Simulation summary

Q: What does HSE06 hybrid DFT give for CoCu5 in #10?
A: The magnetic moment is 0.4 μB/atom.

Task: estimate the rev-vdW-DF2+SOC result for Re3S3Se2Te in #156.
Answer: magnetic moment 0.0 μB/atom

Q: What does LDA+U give for BaI4V in #10 (spins parallel)?
A: The magnetic moment is 0.5 μB/atom.

Task: estimate the optPBE-vdW result for CrPt12Sn3 in #123.
Answer: magnetic moment 0.2 μB/atom

When USeAs (P4/nmm) is measured, the saturation moment per atom is 0.43 μB (4.2 K, spontaneous moment from easy-axis magnetisation).
Task: estimate the GGA-PBEsol result for USeAs in P4/nmm.
Answer: magnetic moment 0.8 μB/atom

Q: What does DFT-LDA give for GeMnZr in #139 (+2.25% uniaxial strain along [001], other dimensions held)?
A: The magnetic moment is 0.5 μB/atom.

Task: estimate the AM05 result for CaFe4Ge4La in #123.
Answer: magnetic moment 0.9 μB/atom

Task: estimate the HSE06 hybrid DFT result for F6MgMo in #163 (-1.6% biaxial strain in the (0001) plane).
Answer: magnetic moment 0.2 μB/atom

Task: estimate the r2SCAN meta-GGA result for Pd2Co3Pt2Ni in I-4m2 (-0.75% biaxial strain in the (100) plane).
Answer: magnetic moment 1.1 μB/atom

Q: What does HSE06 hybrid DFT give for HfS6VZr in #156?
A: The magnetic moment is 0.1 μB/atom.

Task: estimate the rev-vdW-DF2 result for Ca2I6Mn in #162.
Answer: magnetic moment 0.6 μB/atom

Task: estimate the GGA-PBEsol result for Fe11Si in #65 (spins ferromagnetic).
Answer: magnetic moment 1.9 μB/atom